First-principles data

27R-SiC [R3m]
functional: r2SCAN
calculated lowest direct bandgap: 3.61 eV
observed: SiC (3C, F-43m): smallest direct gap = 6.0 eV (298 K)

orthorhombic AgTaO(SeO$_{3}$)$_{2}$ [Cmcm]
functional: r2SCAN+rVV10
calculated lowest direct bandgap: 2.51 eV
calculated energy gap including spin-orbit interaction: 2.40 eV
observed: band gap = 3.55 eV (powder, 295 K, diffuse reflectance)

trigonal Zn$_{4}$CoO$_{5}$ [P3m1]
functional: r2SCAN+U
calculated lowest direct bandgap: 1.07 eV
observed: Zn0.8Co0.2O (alloy, wurtzite, P63mc): band gap = 3.17 eV (nanostructure, UV-Vis absorption)

CaMgNiH4 [P213]
functional: r2SCAN
calculated lowest direct bandgap: 2.25 eV

monoclinic RbTaO3 [C2/m]
functional: r2SCAN
calculated lowest direct bandgap: 4.20 eV
calculated energy gap including spin-orbit interaction: 4.09 eV

tetragonal La$_{2}$InO$_{2}$ [I4/mmm]
functional: r2SCAN
calculated lowest direct bandgap: 0.37 eV

InAlN2 [I-42d]
functional: r2SCAN
calculated lowest direct bandgap: 1.81 eV
observed: Al0.5In0.5N (alloy, wurtzite, P63mc): optical gap = 2.56 eV (film, sputtered on sapphire, degenerate n-type 10^20-10^21 cm-3, Burstein-Moss shifted)

In2Te2S [Imm2]
functional: r2SCAN+rVV10
calculated lowest direct bandgap: 1.46 eV
calculated energy gap including spin-orbit interaction: 1.28 eV

orthorhombic SrMn$_{3}$(PO$_{4}$)$_{3}$ [Imma]
functional: r2SCAN+U
calculated lowest direct bandgap: 0.56 eV

triclinic Ge$_{2}$S$_{5}$ [P-1]
functional: r2SCAN+rVV10
calculated lowest direct bandgap: 2.23 eV

cubic NaPrTe$_{2}$ [Fd-3m]
functional: r2SCAN+rVV10
remark: 4f levels left out
calculated lowest direct bandgap: 1.29 eV
calculated energy gap including spin-orbit interaction: 1.00 eV
calculated spin-orbit-corrected direct band-gap energy: 1.00 eV

orthorhombic cesium lead bromide
functional: r2SCAN+rVV10
calculated lowest direct bandgap: 3.34 eV
calculated energy gap including spin-orbit interaction: 2.73 eV

pseudobrookite cobalt dititanate
functional: r2SCAN+U
calculated lowest direct bandgap: 2.40 eV

HgZnTe2 [Pmn21]
functional: r2SCAN+rVV10
calculated lowest direct bandgap: 0.50 eV
calculated energy gap including spin-orbit interaction: 0.28 eV

bilayer Ruddlesden–Popper La327 [Cmcm]
functional: r2SCAN
calculated lowest direct bandgap: 0.47 eV

cubic PbTe$_{2}$ [Pa-3]
functional: r2SCAN+rVV10
calculated lowest direct bandgap: 0.67 eV
calculated energy gap including spin-orbit interaction: 0.00 eV

orthorhombic AlMoO$_{4}$ [Cmmm]
functional: r2SCAN+U
calculated lowest direct bandgap: 1.74 eV

clinopyroxene LiFeSi$_{2}$O$_{6}$ [C2/c]
functional: r2SCAN+U
calculated lowest direct bandgap: 2.94 eV

orthorhombic CsCeCuS$_{3}$ [Cmcm]
functional: r2SCAN+rVV10
calculated lowest direct bandgap: 0.85 eV

CdI2-type vanadium diiodide [P-3m1]
functional: r2SCAN+U+rVV10
calculated lowest direct bandgap: 2.86 eV
calculated energy gap including spin-orbit interaction: 2.75 eV

orthorhombic Bi$_{3}$NF$_{6}$ [Pbcm]
functional: r2SCAN
calculated lowest direct bandgap: 3.28 eV
calculated energy gap including spin-orbit interaction: 2.94 eV

orthorhombic CaGaO(BO$_{3}$) [Ccc2]
functional: r2SCAN
calculated lowest direct bandgap: 4.76 eV

rhombohedral Sr$_{2}$Ca(PO$_{4}$)$_{2}$ [R-3m]
functional: r2SCAN
calculated lowest direct bandgap: 6.53 eV

MgSiO3 [Pbca]
functional: r2SCAN
calculated lowest direct bandgap: 5.69 eV
observed: band gap = 8.8 eV (enstatite, 300 K, normal-incidence specular reflectance)